{"formula": "ordered HfS1.5Se0.5", "sg": "Cm", "case": "2D slab, 3 layers", "xc": "r2SCAN+D3(BJ)+SOC", "calculated energy band gap [eV]": 1.1}
{"formula": "alpha′-Ag3In", "sg": "Pm-3m", "case": "Au replacing Ag (AuAg), 1 in 24", "xc": "r²SCAN", "remark": "doubtful", "near-Fermi-level density of states (DOS, window half-width ≈ 0.4 eV) [states/eV per atom]": 0.308}
{"formula": "ZnSiO3", "sg": "C2/m", "xc": "MACE-MPA-0 (machine-learned potential)", "E_f [eV atom⁻¹]": -2.2, "measured": "ZnSiO3 (phase not stated): formation enthalpy = -1232 kJ/mol (298 K)"}
{"formula": "GeSiO4", "sg": "Pmn21", "case": "(010) surface, 8.7 Å film", "xc": "HSE06@PBE", "conduction band minimum below the vacuum level [eV]": 4.7}
{"formula": "L10 FeNi", "case": "(110) slab, 5.3 Å film", "xc": "RPBE", "near-Fermi-level density of states (DOS, window half-width ≈ 0.2 eV) [states/eV per atom]": 0.995, "spin polarization around the Fermi energy [%]": -62.79, "maximum local spin moment [Bohr magnetons]": 3.054}
{"formula": "Se5S4", "sg": "P1", "xc": "PBE+D3", "electron band mass [m_0]": 0.22}
{"formula": "scandium(III) chloride", "sg": "R-3", "xc": "GLLB-SC", "calculated energy band gap [eV]": 6.3}
{"formula": "AgCl2Li", "sg": "P4/mmm", "case": "(110) slab, 13.3 Å film", "xc": "HSE06@PBE", "calculated energy band gap [eV]": 2.8}
{"formula": "ordered Ga0.5Al0.5N", "sg": "P3m1", "case": "Pb replacing Ga (PbGa) (site 1 of 2), 12.5% Pb", "xc": "GGA-PBEsol", "lattice parameter a [Å]": 3.179, "cell parameter along the c axis [Å]": 10.35, "avg. dopant–NN distance (4 neighbors) [Å]": 2.212, "atomic volume change ΔΩ/Ω0 [%]": 3.687}
{"formula": "SnGeTe2Se2", "case": "sheet", "xc": "GGA-PBE", "near-Fermi-level density of states (DOS, window half-width ≈ 0.4 eV) [states/eV per atom]": 0.450}
{"formula": "insoluble anhydrite (calcium sulphate)", "case": "(001) slab, 10.5 Å film", "xc": "DFT-LDA", "calculated direct band gap [eV]": 6.104}
{"formula": "half-Heusler MnNiSb", "case": "(110) slab, 6.3 Å film", "xc": "GGA-PBE", "mean distance to the closest neighbouring atom [Å]": 2.504, "film thickness t from the outermost nuclear positions [Å]": 4.404, "shortest interatomic distance d_min [Å]": 2.420}
{"formula": "Sb2Se2Te", "case": "2D slab, under -1.6% of biaxial strain in its plane", "xc": "LAK", "remark": "doubtful", "valence band maximum below the vacuum level [eV]": 5.1}
{"formula": "Hg4ZnSe5", "sg": "R3m", "case": "(11-20) surface, 8.5 Å film", "xc": "r2SCAN+D3(BJ)", "valence band maximum below the vacuum level [eV]": 5.6}
{"formula": "ordered NbAs0.5P0.5", "sg": "Imm2", "case": "Ge replacing As (GeAs), 11.1% Ge", "xc": "GGA-PBEsol", "lattice parameter a [Å]": 3.355, "unit cell dimension b [Å]": 3.409, "cell parameter along the c axis [Å]": 11.44, "avg. dopant–NN distance (6 neighbors) [Å]": 2.604, "atomic volume change ΔΩ/Ω0 [%]": 0.055}
{"formula": "ordered W0.5Mo0.5Si2", "sg": "Cmme", "xc": "GGA-PBEsol", "Debye temperature ΘD from the average sound velocity [K]": 676.5}
{"formula": "Al2Ga2InO12Sc3", "sg": "R3", "xc": "PW91", "remark": "doubtful: it includes the strain energy of another functional's geometry", "In2GaAlO6–Sc2GaAlO6 mixing energy (R3 endmembers as reference) [meV per atom]": 2.196}
{"formula": "cesium triiodide", "sg": "Pnma", "xc": "GGA-PBEsol", "atomic volume [Å3/atom]": 47, "measured": "volume = 47.45 Å³/atom (diffraction)"}
{"formula": "SeTe2Zn3", "sg": "P3m1", "case": "(11-20) slab, 6.3 Å film", "xc": "GGA-PBEsol", "surface energy σ [J/m²]": 0.3}
{"formula": "AlO3V", "sg": "R-3", "case": "(0001) slab, 9.1 Å film", "xc": "GGA-PBEsol", "surface energy σ [J/m²]": 1.7}
{"formula": "PtS4Sn", "sg": "P3m1", "case": "neutral Pt-on-S antisite (PtS) (site 4 of 4), 24-atom cell, from the pure elements", "xc": "rev-vdW-DF2", "formation energy E_f [eV]": 1.7}
{"formula": "alpha-GaHO2", "sg": "Pnma", "case": "(010) slab, 7.4 Å film", "xc": "DFT-LDA", "remark": "doubtful: it includes the strain energy of another functional's geometry", "surface energy σ [J/m²]": 1.6}
{"formula": "CTaTi", "sg": "R3m", "case": "(11-20) slab, 6.2 Å film", "xc": "GGA-PBEsol", "surface energy σ [J/m²]": 3.5}
{"formula": "wurtzite AlSb", "sg": "P63mc", "case": "(11-20) surface, 8.7 Å film", "xc": "HSE06@PBE", "calculated direct band gap [eV]": 1.944, "measured": "bulk AlSb (F-43m): smallest direct gap = 2.22 eV (300 K, optical)"}
{"formula": "ordered Hf0.5Zr0.5Se2", "sg": "R-3m", "xc": "GGA-PBEsol", "lattice parameter a [Å]": 4.947, "cell parameter along the c axis [Å]": 17.87, "density [g/cm³]": 7.704, "mean distance to the closest neighbouring atom [Å]": 2.662, "shortest interatomic distance d_min [Å]": 2.643}
{"formula": "AgAl6", "sg": "C2/m", "case": "Pb replacing Al (PbAl) (next to 2 Ag and 10 Al), 16.7% Pb", "xc": "GGA-PBEsol", "lattice parameter a [Å]": 8.811, "unit cell dimension b [Å]": 4.021, "cell parameter along the c axis [Å]": 7.592, "avg. dopant–NN distance (12 neighbors) [Å]": 3.191, "atomic volume change ΔΩ/Ω0 [%]": 16.84}
{"formula": "ordered MoS1.25Se0.75", "sg": "P3m1", "case": "neutral S-on-Mo antisite (SMo) (site 4 of 4), 36-atom cell, from the pure elements", "xc": "DFT-LDA", "remark": "doubtful: it includes the strain energy of another functional's geometry", "formation energy E_f [eV]": 5.6}
{"formula": "rock-salt TaC", "sg": "Fm-3m", "case": "(001) surface, 6.7 Å film", "xc": "GGA-PBEsol", "surface energy σ [J/m²]": 1.8, "measured": "TaC (phase not stated): mean surface energy = 1.29 J/m² (1373 K)"}
{"formula": "ordered W0.5Mo0.5SeTe", "sg": "P3m1", "case": "vanadium replacing W, 1 in 4", "xc": "PBE+D3(BJ)", "lattice parameter a [Å]": 3.396, "cell parameter along the c axis [Å]": 12.99, "avg. dopant–NN distance (6 neighbors) [Å]": 2.581, "atomic volume change ΔΩ/Ω0 [%]": -0.639}
{"formula": "AuPb4Rh", "sg": "I422", "case": "(100) slab, 7.0 Å film", "xc": "GGA-PBEsol", "mean distance to the closest neighbouring atom [Å]": 2.759, "film thickness t from the outermost nuclear positions [Å]": 5.484, "shortest interatomic distance d_min [Å]": 2.692}
{"formula": "InSb3Te6", "case": "Cl replacing Te (ClTe) (site 5 of 6) in a sheet, 1 in 12", "xc": "PET-MAD-S 1.6 (machine-learned potential)", "substitution energy [eV]": -0.7}
{"formula": "platinum dialuminide", "sg": "I4/mmm", "case": "Ag replacing Pt (AgPt), under +1% of biaxial strain in the (001) plane, 1 in 8", "xc": "GGA-PBEsol", "lattice parameter a [Å]": 4.211, "cell parameter along the c axis [Å]": 5.861, "avg. dopant–NN distance (8 neighbors) [Å]": 2.638, "atomic volume change ΔΩ/Ω0 [%]": 0.634}